Simulation summary

Hg5MgSe4Te2 [P3m1], on the lattice of MgCd5Se4Te2 / r2SCAN / mean distance to the closest neighbouring atom: 2.682 Å / ⟨d⟩ from the Hg site to its 4 NNs: 2.719 Å
SnCaNa2Cl6 [R3] / r2SCAN+rVV10 / V/N: 26.4 Å³/atom
AlCr3 [Fm-3m] / HSE06 (remark: doubtful) / magnetic moment per atom: 0.75 μB per atom
MgV2O6 (magnesium metavanadate) [C2/m], -2.4% biaxial strain in the (010) plane / PBEsol (remark: without LO-TO splitting) / highest-frequency Γ mode without LO–TO splitting: 1005 cm⁻¹ [lab value: unstrained MgV2O6 (monoclinic brannerite-type, C2/m): highest zone-centre phonon 922 cm⁻¹ (powder, 300 K, Raman)]